Computed values

HSE06 gives NaYTeSe [R3m] a theoretical band gap of 1.97 eV.
HSE06 gives Mn2Te2Se [R-3m] a theoretical band gap of 0.00 eV.
r2SCAN predicts that Sr2Pd12Sb7 [P-3] has a theoretical band gap of 0.00 eV.
HSE06 gives Tl3AgMn2Cl8 [P-3m1] a theoretical band gap of 4.21 eV.
r2SCAN+rVV10 predicts that Y4NCl6 [Pbam] has a theoretical band gap of 0.00 eV.
HSE06 predicts that SrVO3 [P21/m] has a theoretical band gap of 2.56 eV.
HSE06 gives Ag2ZnCl5 [C2/c] a theoretical band gap of 0.00 eV.
HSE06 predicts that BaSb2P [C2/m] has a theoretical band gap of 0.26 eV.
HSE06 gives AuSbS2 [P-1] a theoretical band gap of 1.76 eV.
HSE06 gives C26H24Cl2CoN4O8 [P-1] a theoretical band gap of 3.45 eV.
HSE06 predicts that LaTiSe3 [Pnma] has a theoretical band gap of 1.11 eV.
HSE06 predicts that Y2Mn2O7 [Fd-3m] has a theoretical band gap of 2.64 eV.
HSE06 gives BaSb2O6 (barium antimonate) [Fddd] a theoretical band gap of 4.20 eV.
GW (G0W0 from r2SCAN) predicts that SrIn2O4 (strontium indate) [Pnma] has a theoretical band gap of 3.86 eV. Measurements on it find a band gap of 3.67 eV (orthorhombic, powder, diffuse reflectance).
HSE06 predicts that ordered Ge0.5Si0.5O2 [I-4] has a theoretical band gap of 6.80 eV.
HSE06 gives Ti4Mo2C3S3 [C2/c] a theoretical band gap of 0.00 eV.
HSE06 gives Pb2TmSbO6 [R-3] (remark: 4f levels left out) a theoretical band gap of 3.99 eV.
HSE06 gives Sr3MnRuO7 [I4mm] a theoretical band gap of 0.00 eV.
GW (G0W0 from r2SCAN) gives Ba3WO6 (tribarium tungstate) [Fm-3m] a theoretical band gap of 4.48 eV.
HSE06 predicts that La2CoCrO6 [P21/c] has a theoretical band gap of 2.98 eV.
r2SCAN gives Cu2Ga [P-62m] a theoretical band gap of 0.00 eV.
r2SCAN gives MgCrPd6 [P4/mmm] a theoretical band gap of 0.00 eV.
HSE06 predicts that Li2TeO3 (lithium tellurite) [C2/c] has a theoretical band gap of 4.75 eV.
HSE06 predicts that Cs2MgCdAs2 [P-4m2] has a theoretical band gap of 1.28 eV.
HSE06 gives Cu5Cr2O10 [P-1] a theoretical band gap of 1.64 eV.
HSE06 gives Li2CoW2O8 [P-1] a theoretical band gap of 4.04 eV. Experiment gives it an optical gap of 2.96 eV (powder).
HSE06 gives Y4SeS2 [R-3m] a theoretical band gap of 0.00 eV.
HSE06 gives Ag2CuF4 [C2/m] a theoretical band gap of 2.51 eV.
HSE06 predicts that C5H3N3O2 [P21/c] has a theoretical band gap of 4.11 eV.
HSE06 predicts that Li4CuOsO6 [C2] has a theoretical band gap of 1.28 eV.
HSE06 gives Rb2TcBr5Cl [I4mm] a theoretical band gap of 2.66 eV.
HSE06 gives SnP2N4 [Cmm2] a theoretical band gap of 3.83 eV.